Calculated properties

At the GGA-PBE level, the (0001) surface of trigonal tellurium (space group P3₁21, No. 152) (11.9 Å thin film) shows an electron affinity χ of 5.46 eV. In experiments on Te (P3121), the electron affinity is 4.6 eV.

According to r²SCAN, a neutral Se vacancy (site 2 of 2) in Ge2SSe3 (space group C2) (48-atom cell) has an average outward displacement of the defect's nearest neighbors of -0.365 Å and a largest host-atom relaxation distance of 0.594 Å.

At the optB88-vdW level, a neutral Si vacancy in beta-MoSi2 (space group P6222) (27-atom cell) shows a calculated E_LUMO − E_HOMO of 0.000 eV.

According to GGA-PBE, Mn replacing Fe in FeInO₃ (space group R32, No. 155) (1 out of 8) has an a-axis lattice constant of 5.343 Å, a c lattice constant of 14.26 Å, a ⟨d_NN⟩ (dopant site, 6-fold coordination) of 2.004 Å and a change in cell volume per atom of -0.171 %.

At the WC level, the (11-20) surface of InAlPAs (space group R3m) (8.1 Å film) shows a VBM depth below vacuum of 5.29 eV.

According to GGA-PBE, the (112̄0) surface of AsGa₃PSb (space group P3m1, No. 156) (4.1 Å thin film) has a VBM depth below vacuum of 5.04 eV.

According to r²SCAN, Sc replacing Zr in HfN₂Zr (space group P1̄, No. 2) (1 out of 8) has an a-axis lattice constant of 3.215 Å, a b of 5.564 Å, a c lattice constant of 5.587 Å, a ⟨d_NN⟩ (dopant site, 6-fold coordination) of 2.267 Å and a change in cell volume per atom of -0.423 %.

At the MS2 level, a (0001) slab of Pb (elemental lead) (with a thickness of about 12 Å) shows an electronic DOS in a window of about ±0.2 eV centered on the Fermi energy of 0.512 states/eV per atom.

At the GGA-PBEsol level, Al₃RhRu₂ (space group P3̄m1, No. 164) (remark: doubtful) shows an electronic DOS in a window of about ±0.4 eV centered on the Fermi energy of 0.522 states/eV per atom.

According to r²SCAN, Pt replacing Ni in fluorite-type nickel disilicide (1 out of 8) (remark: doubtful: it includes the strain energy of another functional's geometry) has a substitutional energy of 0.10 eV.

According to HSE, GeBiSbTe4 (space group Pm) (remark: doubtful: the step to a band edge, which was taken from another method's bands, may not hold here) has a calculated VBM–CBM gap of 0.50 eV. Experimentally, GeBiSbTe4 (trigonal, R-3m) has a band gap of 0.2 eV.

At the GGA-PBE level, Se replacing As (site 3 of 4) in Al₅As₆Ga (space group Pmm2, No. 25) (1 out of 24) (remark: doubtful: it includes the strain energy of another functional's geometry) shows a substitutional energy of 0.37 eV.

According to GGA-PBE, the (110) surface of zinc blende tin monocarbide (7.2 Å film with H-terminated surfaces) has an excess energy per unit surface area vs. the bulk and free H₂ molecules of -0.237 J m⁻².

According to GGA-PBEsol, CoHfNiSi₂ (space group I4̄m2, No. 119) has an electronic DOS in a window of about ±0.2 eV centered on the Fermi energy of 0.692 states/eV per atom, a spin polarisation in the vicinity of the Fermi level of 5.25 % and a maximum site-projected spin moment of 0.288 μB.

According to r²SCAN, Pt2GeSi (space group Pmc21) (remark: doubtful: it includes the strain energy of another functional's geometry) has a formation energy of -0.56 eV atom⁻¹.

At the HSE06@PBE level, the (112̄0) surface of MgGeN₂ (magnesium germanium nitride) (space group P3m1, No. 156) (9.6 Å thin film) shows a calculated minimum direct energy gap of 2.062 eV. Measurements on MgGeN2 (Pna21) find a band gap of 4.28 eV (film, optical transmittance).

According to GGA-PBEsol, Co₂CuNi (space group C2/m, No. 12) has a mean separation ⟨d⟩ between cobalt and its 12 closest neighbors of 2.467 Å.

According to GGA-PBE, a neutral N vacancy (site 1 of 2) in Y2Sc3AlN6 (space group C2/m) (36-atom cell) has a calculated largest gap near E_F of 0.266 eV and a calculated E_LUMO − E_HOMO of 0.000 eV.

At the MACE-MPA-0 (machine-learned potential) level, CoNiTe₄ (space group P3̄m1, No. 164) shows a volume per atom of 23.4 Å³/atom.

At the GGA-PBEsol level, rutile (titanium(IV) oxide) shows an average high-frequency dielectric constant of 7.957 and a static refractive index n(0) averaged over directions of 2.821. In the lab, it shows an electronic permittivity of 7.3 (rutile, square of refractive index) and a refractive index of 2.75 (rutile, visible light).

At the GGA-PBE level, ScTaO₄ (scandium orthotantalate) (space group C2/c, No. 15) shows a shortest nearest-neighbor distance of 1.885 Å.

At the PET-OMat-S (machine-learned potential) level, the (010) surface of CoGeNiSi (space group Pmn2₁, No. 31) (16.0 Å thin film) shows a surface energy per unit area of 1.85 J m⁻².

According to LDA, Se₃TeZn₄ (space group R3m, No. 160) has a calculated largest gap near E_F of 0.359 eV and a calculated E_LUMO − E_HOMO of 0.359 eV.

At the GGA-PBE level, the (100) surface of SiGeN2O (space group P21) (19.3 Å film) shows a calculated minimum direct energy gap of 2.961 eV.